[LDA] K8Na3Tl13 (space group R-3m, #166), neutral K interstitial (K_{i}), calculated in a cell of 24 atoms (remark: doubtful: the average over energy may be far from the value at the Fermi level itself, and can even change the other way): density of states within about 0.4 eV of the Fermi energy = 0.376 states/eV per atom
[optPBE-vdW] BaNiGe (001) (space group Cmce, #64), 11.6-Å-thick slab (remark: doubtful: it includes the strain energy of another functional's geometry): surface energy = 1.1 J/m^2
[r2SCAN+SOC] gamma-MoC (space group P-6m2, #187), Sn-on-Mo substitution (Sn_{Mo}), 1/18 substitution (remark: doubtful: it includes the strain energy of another functional's geometry): substitution energy E_sub = 5.4 eV
[r2SCAN] Mg3Rh2Cu (space group P4/mmm, #123): length of lattice vector a = 3.149 Å, c lattice constant = 8.974 Å, density = 6.388 g/cm^3, ⟨d_NN⟩ = 2.656 Å, minimum nearest-neighbour distance = 2.629 Å
[PBEsol] Hf2Ge (101) (space group I4/mcm, #140), 10.2-Å-thick slab: surface energy = 2.2 J/m^2
[PBEsol] ZrTi2AgN (space group P4/mmm, #123): density of states within about 0.4 eV of the Fermi energy = 0.797 states/eV per atom
[r2SCAN] HfCoSi (space group P4/nmm, #129), neutral Si antisite on the Co site (Si_{Co}), calculated in a cell of 24 atoms: density of states within about 0.4 eV of the Fermi energy = 0.515 states/eV per atom
[HSE06] Sc2NiAl (space group Pmm2, #25), neutral vacant Sc site (Va_{Sc}) (14-fold site), vs. pure elements, 32 atoms/cell (remark: doubtful: it includes the strain energy of another functional's geometry): E_form = 2.5 eV
[PBEsol+DMFT] Fe5Al8 (space group I-43m): largest persistent d-electron local moment in the paramagnet = 1.312 μ_B, largest equal-time local magnetic moment of any d shell = 2.055 μ_B
[PET-OMat-S (machine-learned potential)] Ir4AgCu (space group Amm2, #38): mean atomic volume = 15 A^3/atom
[MACE-MPA-0+D3(BJ) (machine-learned potential)] Ga2SSeTe (space group Cc, #9): lowest zone-center optical phonon frequency (negative if imaginary) = 52.96 cm-1
[PBEsol] ScPt2Zn3 (space group P6/mmm), Hf substituting for Sc, 1 in 6: density of states within about 0.4 eV of the Fermi energy = 0.478 states/eV per atom
[HSE06] Au8AgZn6 (10-11) (space group R-3, #148), 11.9-Å-thick slab: calculated band gap E_g = 0.0 eV
[r2SCAN] Hf2Si (space group I4/mcm, #140), Fe-on-Hf substitution (Fe_{Hf}), 1/16 substitution: substitution energy E_sub = 2.2 eV
[HSE06] Ni2AuSn4 (space group R-3m), (10-11) surface, 7.2 Å film: calculated band gap E_g = 0.0 eV
[HSE06] CaAu2O4 (space group I41/a): length of lattice vector a = 6.028 Å, c lattice constant = 10.04 Å; vs lab value: a = 5.987, c = 10.043 Å (diffraction)
[PBEsol] TlCuHfSe3 (space group Cmcm, #63), neutral vacant Tl site (Va_{Tl}), vs. pure elements, 36 atoms/cell: E_form = 0.8 eV
[r2SCAN+SOC] CaAu2In (space group P63/mmc, #194), Sn-on-In substitution (Sn_{In}), 1/8 substitution (remark: doubtful): substitution energy E_sub = 0.2 eV
[PET-OMat-S (machine-learned potential)] GaAl3SbPAs2 (space group Amm2, #38): incompressibility = 63 GPa
[HSE06] Mg4Au3Bi (space group R-3m, #166), Pt-on-Au substitution (Pt_{Au}) (8-fold site), 8.33% Pt doping: density of states within about 0.4 eV of the Fermi energy = 0.247 states/eV per atom
[PBEsol] Fe4Pt (space group I4/m, #87): density of states within about 0.4 eV of the Fermi energy = 0.836 states/eV per atom, near-E_F spin polarization = -22.56 %, highest spin moment of any atom = 2.663 μ_B
[r2SCAN] Rb2FeSe2O6 (space group R-3m, #166), neutral vacant Se site (Va_{Se}), vs. pure elements, 44 atoms/cell (remark: doubtful): E_form = 1.8 eV
[PBEsol] MgAuZn2 (space group I4/mmm, #139) (remark: without LO-TO splitting): highest-frequency Γ mode without LO–TO splitting = 267 cm-1
[MACE-MPA-0 (machine-learned potential)] Ca2RuH6 (111) (space group Fm-3m, #225), 16.4-Å-thick slab: surface energy = 0.6 J/m^2